DFT results

hexagonal MgSrCu2 (No. 194) was studied in PET-OMAD-S (machine-learned potential) (remark: without LO-TO splitting), where its highest-frequency Γ mode without LO–TO splitting equals 301 cm⁻¹.
Within DFT-PBEsol, Mg2BeO3 (Cc) (remark: without LO-TO splitting) is found to have a highest-frequency Γ mode without LO–TO splitting of 693 cm⁻¹.
Within DFT-r2SCAN, tetragonal Na2ZnSiSe4 (No. 82) (remark: without LO-TO splitting) is found to have a highest-frequency Γ mode without LO–TO splitting of 417 cm⁻¹.
Within DFT-r2SCAN, rhombohedral LiH (No. 160) (remark: without LO-TO splitting) is found to have a highest-frequency Γ mode without LO–TO splitting of 1160 cm⁻¹. Experiment gives LiH (Fm-3m) a highest zone-centre phonon of 592 cm⁻¹ (zone-centre TO phonon).